First-principles data

At the DFT (r2SCAN) level, Sn substituting for P in Sc6P2As3Sb (space group C2/m) (1 in 6) shows a unit cell dimension a of 17.02 Å, a cell parameter along the b axis of 3.901 Å, a unit cell dimension c of 7.829 Å, an average nearest-neighbor distance at the 6-coordinate dopant site of 2.870 Å and a change in average atomic volume of 1.652 %.
At the DFT (r2SCAN) level, a neutral Zr antisite on the Y site (site 2 of 3) in Y5ZrSb6 (space group C2/m, No. 12) (36-atom cell, from the pure elements) shows a defect formation energy of 1.64 eV.
At the mBEEF level, a neutral In vacancy in Cs2InCrI6 (space group Fm-3m) (40-atom cell) (remark: not the ground state; doubtful: the moment doesn't fit the electron count, so bands are partly filled on this k-mesh) shows a theoretical largest energy gap near the Fermi level of 0.439 eV and a theoretical energy separation between the highest filled and lowest empty states of 0.000 eV.
According to DFT (LDA), neutral interstitial C in Cr3N2 (space group R-3c, No. 167) (40-atom cell) (remark: doubtful: the average over energy may be far from the value at the Fermi level itself, and can even change the other way) has a DOS within ~0.4 eV of E_F of 0.957 states/eV per atom.
At the OFR2 level, SrScPt2Zn (space group I-4m2, No. 119) shows a DOS within ~0.2 eV of E_F of 0.507 states/eV per atom.
According to DFT (PBEsol), HfNiGe (space group F-43m, No. 216) has a softest optical mode frequency at q = 0 (negative if unstable) of 198.8 cm^-1.
At the DFT (r2SCAN) level, In-site Cd in MgInAlTe4 (space group I-4, No. 82) (1 in 5) shows a ΔE_sub of 0.94 eV.
At the DFT (PBEsol) level, ScCuS2 (space group P3m1, No. 156) shows a mean atomic volume of 17.5 A^3/atom. Measurements on it find a volume of 18.40 Å³/atom (diffraction).
According to PET-MAD-S 1.6 (machine-learned potential), Al-site Zn (site 2 of 2) in D022 VAl3 (space group I4/mmm, No. 139) (1 in 27) has a ΔE_sub of 0.36 eV.
At the DFT (PBEsol) level, a neutral Cl vacancy (next to 1 Mn) in Fr2MnCl4 (space group I4/mmm) (28-atom cell, from the pure elements) (remark: doubtful) shows a defect formation energy of 3.94 eV.
At the DFT (r2SCAN) level, CoIr3 (space group Pm-3m, No. 221) shows a DOS within ~0.4 eV of E_F of 1.378 states/eV per atom.
At the DFT (LDA) level, a (100)-oriented Au2Cu2Sn surface (space group P4/mbm, No. 127) (3.5 Å film) shows a theoretical bandgap energy of 0.00 eV.
According to r²SCAN+rVV10, SiTe (space group R-3m, No. 166) has a mean atomic volume of 25.7 A^3/atom.
According to DFT (r2SCAN), a neutral Fe-on-Cu antisite (site 1 of 2) in FePtCu2 (space group I-4m2) (32-atom cell) has an average displacement of first-nearest-neighbor atoms away from the defect site of -0.001 Å and a maximum host-atom displacement of 0.034 Å.
According to hybrid DFT (HSE06), Ru-site Ag in V2MoRu (space group P4/mmm, No. 123) (1 in 8) has a DOS within ~0.4 eV of E_F of 0.391 states/eV per atom.
According to DD-r²SCANH, Mg2PbMnO6 (space group R3, No. 146) has a theoretical largest energy gap near the Fermi level of 2.873 eV, a theoretical energy separation between the highest filled and lowest empty states of 2.873 eV and a maximum site-projected spin moment of 2.771 Bohr magnetons.
At the hybrid DFT (HSE06) level, O-site P (next to 1 Cd and 3 Zn) in ordered Cd0.2Zn0.8O (space group I-4, No. 82) (1 in 15) shows a ΔE_sub of 4.61 eV.
At the DFT (r2SCAN) level, a neutral He interstitial in Ta13Mo3 (space group Amm2) (32-atom cell) shows a DOS within ~0.4 eV of E_F of 0.975 states/eV per atom.
At the DFT (PBEsol) level, FeIrGa (space group P-62m) shows a total magnetic moment per atom of 0.99 Bohr magnetons per atom.
At the hybrid DFT (HSE06) level, ZnO (space group R3m, No. 160) shows a mean atomic volume of 11.9 A^3/atom. Measurements on ZnO (P63mc) find a volume of 11.90 Å³/atom (293 K, diffraction).
According to optB88-vdW, In substituting for Cd in CdHg3Se4 (space group I-42m) (1 in 4) (remark: doubtful: it includes the strain energy of another functional's geometry) has a ΔE_sub of 0.18 eV.
At the DFT (r2SCAN) level, BaSrCa2Sb2O (space group Imm2, No. 44) shows a ΔH_f of -1.83 eV/atom.
At the DFT (PBEsol) level, ZrTiAs2TeSe (space group Imm2, No. 44) shows a theoretical bandgap energy of 0.00 eV.
According to DFT (LDA), a neutral Tl vacancy defect in Rb4TlF5 (space group I4, No. 79) (40-atom cell) has a total spin magnetic moment of the cell of 1 Bohr magnetons and a maximum site-projected spin moment of 0.195 Bohr magnetons.
According to N12, Au6ZnGa (space group C2/m, No. 12) (remark: doubtful) has a DOS within ~0.4 eV of E_F of 0.263 states/eV per atom.
At the DFT (LDA) level, Cu-site Au in CaY2Cu (space group P4/mmm, No. 123) (1 in 8) (remark: doubtful: it includes the strain energy of another functional's geometry) shows a ΔE_sub of -1.38 eV.
At the hybrid DFT (HSE06) level, a two-dimensional crystal of ZrReSe4 (space group C2/m, No. 12) (2 layers) (remark: doubtful: the cells may differ in a second way, such as a distortion that only some of them made, so their differences needn't come from the stated change) shows a DOS within ~0.2 eV of E_F of 0.178 states/eV per atom.
At the DFT (r2SCAN) level, Ti5PdSb2 (space group C2/c, No. 15) shows a DOS within ~0.4 eV of E_F of 1.116 states/eV per atom.
According to hybrid DFT (HSE06), CoAgCu (space group C2/m) (remark: doubtful: the cells may be in different spin or electronic states, so their differences needn't come from the stated change) has a total magnetic moment per atom of 0.69 Bohr magnetons per atom.
According to HSE12s, N-site C (site 7 of 8) in Zn3Al2Si3N8 (space group Pm, No. 6) (12.5% C) has a DOS within ~0.4 eV of E_F of 0.101 states/eV per atom.
At the WC level, a neutral Tl vacancy defect in Tl2ZnSiTe4 (space group I-42m, No. 121) (32-atom cell, from the pure elements) (remark: doubtful: it includes the strain energy of another functional's geometry) shows a defect formation energy of 1.16 eV.
At the BLYP level, a (100)-oriented La2Ir2Ni surface (space group Immm, No. 71) (8.5 Å film) shows a surface energy σ of 1.17 J m⁻².